| Formula | Space group | Case | Theory | Remark | Result | experiment |
|---|---|---|---|---|---|---|
| AsBa3P | Cmmm | - | r2SCAN+D3(BJ)-ATM | - | calculated largest E_g near the Fermi energy 0.386 eV; calculated HOMO-LUMO gap 0.386 eV | - |
| P2SrZn2 | P-3m1 | neutral Zn vacancy defect, 30 atoms/cell | PBEsol | - | calculated largest E_g near the Fermi energy 0.664 eV; calculated HOMO-LUMO gap 0.000 eV | undoped P2SrZn2 (P-3m1): band gap 1.7 eV (powder, diffuse reflectance) |
| Cl6Pb2Pd | P2_1/c | Br atom occupying a Cl lattice site (site 3 of 3), 4.17% Br-doped | HSE06 | - | calculated largest E_g near the Fermi energy 2.973 eV; calculated HOMO-LUMO gap 2.973 eV | - |
| ClNTh | P4/nmm | I atom occupying a Cl lattice site, 1 out of 16 | HISS | - | calculated largest E_g near the Fermi energy 4.207 eV; calculated HOMO-LUMO gap 4.207 eV | undoped ClNTh (P4/nmm): band gap 3.79 eV (UV-vis diffuse reflectance) |
| C7Si6Sn | R3 | neutral C self-interstitial, 28 atoms/cell | LDA | - | calculated largest E_g near the Fermi energy 1.153 eV; calculated HOMO-LUMO gap 0.000 eV | - |
| CdMgS2 | R3m | neutral Mg self-interstitial, 32 atoms/cell | HSE06 | - | calculated largest E_g near the Fermi energy 1.549 eV; calculated HOMO-LUMO gap 0.830 eV | - |
| AlGa6InN8 | F-43m | neutral Cu in an interstitial position, 32 atoms/cell | HSE06 | - | calculated largest E_g near the Fermi energy 2.264 eV; calculated HOMO-LUMO gap 0.000 eV | - |
| ScAl2B3N6 | Cm | O substituting for N (site 3 of 6), 8.33% O | HSE06 | - | calculated largest E_g near the Fermi energy 1.618 eV; calculated HOMO-LUMO gap 1.216 eV; total spin moment m_s of the cell 1 μ_B; maximum site-projected spin moment 0.234 μ_B | - |
| GeO4Zr | C2/c | Na atom occupying a Zr lattice site, 1 out of 4 | mBEEF | - | calculated largest E_g near the Fermi energy 3.016 eV; calculated HOMO-LUMO gap 0.000 eV | - |
| Bi2SO6 | C2/c | - | r2SCAN | - | calculated largest E_g near the Fermi energy 3.344 eV; calculated HOMO-LUMO gap 3.344 eV | - |
| AgAuS2 | P2_1/c | - | GW (G₀W₀@r2SCAN) | doubtful: the k-points may have missed a band edge, or a crossing of bands | calculated largest E_g near the Fermi energy 1.303 eV; calculated HOMO-LUMO gap 1.303 eV | - |
| Al3As2GaP2 | Amm2 | Ge atom occupying an As lattice site, 1 out of 8 | r2SCAN | - | calculated largest E_g near the Fermi energy 1.064 eV; calculated HOMO-LUMO gap 0.000 eV | - |
| Y4Al4O11 | Pm | Zr substituting for Y (site 1 of 4), 1 in 8 | HSE06 | - | calculated largest E_g near the Fermi energy 2.915 eV; calculated HOMO-LUMO gap 1.810 eV; total spin moment m_s of the cell 1 μ_B; maximum site-projected spin moment 0.536 μ_B | - |
| cubic perovskite CsF3V | - | - | LDA | - | calculated largest E_g near the Fermi energy 1.183 eV; calculated HOMO-LUMO gap 1.183 eV | - |
| BaCaS3Zn | Cmcm | - | r2SCAN | - | calculated largest E_g near the Fermi energy 2.559 eV; calculated HOMO-LUMO gap 2.559 eV | - |
| Bi3Sb3Se2Te7 | P1 | - | HSE06+D3(BJ) | - | calculated largest E_g near the Fermi energy 0.746 eV; calculated HOMO-LUMO gap 0.746 eV | - |